Compound; Symmetry; System; Method; Remark; Result; experiment
V3GaO8; Cm; -3.6% uniaxial strain along [010]; r²SCANh; -; computed band gap 1.01 eV; -
ordered In0.25Ga0.75P0.5As0.5; P3m1, #156; pressurized to 1 GPa; HSE06 hybrid DFT; -; change in volume -1.306 %; -
MgZnCdSeTe2; C2, #5; -; MVS; -; mean electron mass 0.20 m_e; -
ZrNbRe2; P4/mmm, #123; -; PBEsol+SOC; -; "density of states within about 0.2 eV of the Fermi level 0.603 states/eV per atom; mean Fermi velocity 5.167 10⁵ m/s"; -
MnFe2Pt3; P2/m, #10; -; DFT (PBEsol); not the ground state; mean distance from the Pt site to its 12 nearest neighbours 2.685 Å; -
MgB2S4; I4/m, #87; -; r²SCAN+D3(BJ)-ATM; -; hole mass (harmonic mean over directions) 0.666 m_e; -
LiIn5; P4/mmm, #123; -; MS-B86bl; -; density of states within about 0.2 eV of the Fermi level 0.452 states/eV per atom; -
Cs2HgBr3Cl; Cm; -; r2SCAN meta-GGA; doubtful: two programs disagree under PBEsol; lattice constant c 8.172 Å; -
InCu2Bi; Pm, #6; pressurized to 8 GPa; HSE06 hybrid DFT; -; computed band gap 0.00 eV; -
HfTiNbSn; P4mm, #99; -; PET-OMat-S (machine-learned potential); -; "elastic constant C44 65.95 GPa; Poisson's ratio (Hill average) 0.324; longitudinal speed of sound in a polycrystal 4.430 km/s; transverse speed of sound in a polycrystal 2.262 km/s; elastic Debye temperature 279.2 K"; -
V5Cu; Cmmm; -; r2SCAN meta-GGA; -; density of states within about 0.2 eV of the Fermi level 1.120 states/eV per atom; -
TaNbCo4Al6; I4/mmm; on the lattice of TaNbRh4Al6; PET-OMat-S (machine-learned potential); -; lowest optical phonon at the zone centre (negative if imaginary) 99.27 cm⁻¹; -
Cr3W5; Im-3m; -; PET-OMat-S (machine-learned potential); -; bulk modulus 270 GPa; -
ZnGa2Se2; R-3m, #166; -; PET-OMat-S (machine-learned potential); -; "shear modulus (Hill average) 6.85 GPa; Young's modulus (Hill average) 17.20 GPa; Poisson's ratio (Hill average) 0.255"; -
B20 PtAl; P213; -; vdW-DF3-opt1; -; volume 14.7 Å³/atom; -
KCuO; I4/mmm, #139; ε_biax = +1.5% in the (001) plane; HSE06 hybrid DFT; -; "lattice constant a 9.500 Å; lattice constant c 5.452 Å; density 3.203 g/cm³; mean distance to the nearest neighbour 2.140 Å; shortest distance from Cu to its first shell of neighbours 1.832 Å; longest distance from Cu to its first shell of neighbours 1.832 Å"; "unstrained KCuO (I4/mmm): a = 9.35, c = 5.44 Å (diffraction); unstrained KCuO (KAgO type, I-4m2): density = 3.27 g/cm³ (directly measured density)"